Calculated properties

Within HSEsol, tetragonal PbTiO3 (P4mm) (+2.4% biaxial strain in the (001) plane) is found to have a calculated band gap of 2.81 eV.
Within Tersoff (force field), wurtzite Si0.5Ge0.5 (P6_3mc, hexagonal) (+1% biaxial strain in the (0001) plane) is found to have an energy relative to the unstrained cell of 2.622 meV/atom and a mean in-plane stress, positive in tension of 1.947 GPa.
Measurements on LaNi3 (R-3m) at ambient pressure find a = 5.086, c = 25.01 Å (diffraction). rhombohedral LaNi3 (R-3m, rhombohedral) (at 12 GPa) was studied in DFT-PBEsol, where its lattice constant a equals 4.846 Å, its lattice constant c equals 23.97 Å, its density equals 9.659 g/cm³, its mean distance to the nearest neighbour equals 2.495 Å and its mean distance from the Ni site to its first shell of neighbours equals 2.606 Å.
Within DFT-PBEsol, tetragonal InBSb2 (P-4m2, tetragonal) (remark: doubtful) is found to have a density of states within about 0.2 eV of the Fermi level of 0.126 states/eV per atom.
BaSrRuTiO6 (P4/nmm) was studied in MACE-MPA-0 (machine-learned potential), where its bulk modulus equals 164 GPa.
Within DFT (LDA), tetragonal VMn2Al (P4_2/mmc, tetragonal) (remark: doubtful: the average over energy may be far from the value at the Fermi level itself, and can even change the other way) is found to have a spin polarisation near the Fermi level of -62.52 %.
tetragonal In2Al5Sb7 (I-4m2, tetragonal) was studied in PBE+D3, where its hole mass (harmonic mean over directions) equals 0.137 m_e.
tetragonal Ba2TiTaO6 (P4/mmm, tetragonal) was studied in DFT-PBE, where its net magnetic moment equals 0.02 μB per atom.
Within PET-OMAD-S (machine-learned potential), GaAl2As2P (P3m1) is found to have a formation energy of -0.43 eV per atom.
Within RPBE, a sheet of PtZrTiS6 (+3% biaxial strain in its plane) is found to have a calculated band gap of 1.06 eV.
Within DFT-PBEsol, monoclinic Ga3P2As (Cc, monoclinic) (-1% biaxial strain in the (001) plane) (remark: doubtful) is found to have a mean electron effective mass of 0.25 electron masses.
Within rev-vdW-DF2, rhombohedral PtCoSTe (R3m, rhombohedral) is found to have a density of 8.493 g/cm³, a mean distance to the nearest neighbour of 2.309 Å, a lattice constant a of 3.870 Å, a lattice constant c of 18.71 Å and a mean distance from the Co site to its 7 nearest neighbours of 2.556 Å.
marcasite-type OsP2 (Pnnm) was studied in DFT-HSE06, where its calculated smallest direct gap equals 1.763 eV.
Within DFT-PBE, eta-AuSn4 (Ccce, orthorhombic) (-2.25% biaxial strain in the (001) plane) (remark: doubtful) is found to have an energy relative to the unstrained cell of 6.355 meV/atom.
Within PET-OMat-S (machine-learned potential), monoclinic ordered Li2Si0.5Ge0.5O3 (Cm, monoclinic) (+1.2% uniaxial strain along [001]) is found to have an energy relative to the unstrained cell of 0.580 meV/atom and a uniaxial stress, positive in tension of 1.460 GPa.
Measurements on unstrained CuCl (P63mc) find a volume of 21.25 Å³/atom (diffraction). Within PW91, wurtzite CuCl (+2% uniaxial strain along [1-100]) is found to have a volume of 20.0 Å³ per atom.
Within AM05, cubic ordered Sr0.5Ca0.5SnO3 (Fm-3m, cubic) is found to have a mean electron effective mass of 0.18 electron masses.
An atomically thin sheet of BiSb3Se6 was studied in RPBE (remark: doubtful), where its ionization potential equals 5.63 eV.
VN (Fm-3m) was studied in DFT-PBE, where its density of states within about 0.2 eV of the Fermi level equals 0.801 states/eV per atom and its mean Fermi velocity equals 4.584 10⁵ m/s.
Within DFT-r2SCAN, trigonal LiAlS2 (P3m1, trigonal) is found to have a mean electron effective mass of 0.28 electron masses.
Within DFT-PBE, tetragonal Ce3HfO8 (P4/mmm, tetragonal) (at 4.5 GPa) is found to have a volume of 12.6 Å³ per atom.
Within DFT-PBEsol, orthorhombic ordered Ta0.25Nb0.75O2 (Cmmm, orthorhombic) (-0.5% uniaxial strain along [001]) is found to have a lattice constant a of 6.970 Å, a lattice constant b of 6.977 Å, a lattice constant c of 5.744 Å, a density of 6.986 g/cm³, a mean distance to the nearest neighbour of 2.011 Å and a shortest distance from Nb to its first shell of neighbours of 2.005 Å.
hexagonal CuTe (P6_3/mmc, hexagonal) was studied in SCAN, where its density of states within about 0.4 eV of the Fermi level equals 0.315 states/eV per atom.
When Mn3GaN (cubic, Pm-3m) is measured, a = 3.885 Å (298 K). cubic Mn3GaN (Pm-3m, cubic) (spins ferromagnetic) was studied in DFT-PBEsol, where its lattice constant a equals 3.726 Å, its density equals 7.979 g/cm³ and its mean distance to the nearest neighbour equals 2.017 Å.
rhombohedral CsAuC2N2 (R-3, rhombohedral) was studied in DFT-PBEsol (remark: doubtful), where its hole mass (harmonic mean over directions) equals 1.803 m_e.
Within DFT-PBEsol, Fe3Pt2Pd3Ni4 (P2/m) is found to have a net magnetic moment of 1.16 μB per atom.
An atomically thin sheet of Cu2WS4 (+2% biaxial strain in its plane) was studied in DFT-r2SCAN (remark: doubtful), where its lowest optical phonon at the zone centre (negative if imaginary) equals 98.83 cm⁻¹.
monoclinic ordered In0.75Ga0.25As0.5Sb0.5 (Cm, monoclinic) (+2.4% biaxial strain in the (010) plane) was studied in DFT-r2SCAN, where its lattice constant a equals 14.94 Å, its lattice constant b equals 4.340 Å, its lattice constant c equals 7.830 Å, its density equals 5.363 g/cm³, its mean distance to the nearest neighbour equals 2.637 Å and its shortest distance from In to its first shell of neighbours equals 2.673 Å.
tetragonal Ba3ZrTi2O9 (P4/mmm, tetragonal) (+1.5% shear strain between [110] and [001]) was studied in TASK, where its calculated smallest direct gap equals 2.687 eV.
Within DFT-r2SCAN, tetragonal KScZr2O6 (P4/mmm, tetragonal) (on the lattice of KScTi2O6) is found to have a calculated band gap of 2.20 eV.
tetragonal HfCu2Al (P4mm, tetragonal) was studied in DFT-PBE, where its volume equals 15.2 Å³ per atom.
Within DFT-r2SCAN, trigonal Ru6Ir (P-3m1, trigonal) (-0.8% biaxial strain in the (10-10) plane) is found to have a volume of 13.5 Å³ per atom.